Simulation summary

DFT (r2SCAN) predicts that CaCdCu4O6 [Pmm2] has a cell volume per atom of 12.0 Å^3/atom.

DFT (r2SCAN) predicts that Zn$_{3}$MgS$_{2}$Se$_{2}$ [Pm] has a cell volume per atom of 22.0 Å^3/atom.

MACE-MPA-0 (machine-learned potential) predicts that Sr3Zn2O5 [Immm] has a cell volume per atom of 14.8 Å^3/atom.

DFT (r2SCAN) gives Zr3VC4 [Cmmm] a cell volume per atom of 12.0 Å^3/atom.

optB88-vdW predicts that BaCaLa2Ir [P4/mmm] has a cell volume per atom of 37.2 Å^3/atom.

DFT (LDA) gives GaIn$_{2}$P$_{3}$ [I-4m2] (under biaxial strain of -1.5% in the (001) plane) a cell volume per atom of 22.7 Å^3/atom.

DFT (r2SCAN) predicts that GeSi$_{3}$ [P2/m] has a cell volume per atom of 20.7 Å^3/atom.

DFT (LDA) gives BiLiCl$_{6}$ [P312] a cell volume per atom of 22.4 Å^3/atom.

DFT (r2SCAN) predicts that Hf2VRu [P4/mmm] (remark: not the ground state) has a cell volume per atom of 17.7 Å^3/atom.

In experiments on unstrained Rh3Ta (Pm-3m), the volume is 14.38 Å³/atom (diffraction). hybrid DFT (HSE06) predicts that L12 Rh$_{3}$Ta (uniaxially strained by -2.4% along [001]) has a cell volume per atom of 14.1 Å^3/atom.

DFT (LDA) gives SnGeSi [C2/m] (-2.4% biaxial strain in the (100) plane) a cell volume per atom of 23.4 Å^3/atom.

DFT (r2SCAN) gives Al$_{3}$CuMo$_{4}$ [P3m1] a cell volume per atom of 15.1 Å^3/atom.

DFT (r2SCAN) gives Zn$_{4}$Hg$_{3}$Se$_{7}$ [R3] a cell volume per atom of 25.4 Å^3/atom.

r2SCAN+D3(BJ)-ATM+SOC gives RhCu2In [P4/mmm] (-1.2% uniaxial strain along [001]) a cell volume per atom of 14.0 Å^3/atom.

As measured, unstrained MnNi3 (Pm-3m) has a volume of 11.60 Å³/atom (diffraction). PET-OMat-S (machine-learned potential) predicts that L12 MnNi3 [Pm-3m] (-1% uniaxial strain along [001]) has a cell volume per atom of 11.2 Å^3/atom.

hybrid DFT (HSE06) gives TiNb3CN3 [Pm-3m] a cell volume per atom of 10.4 Å^3/atom.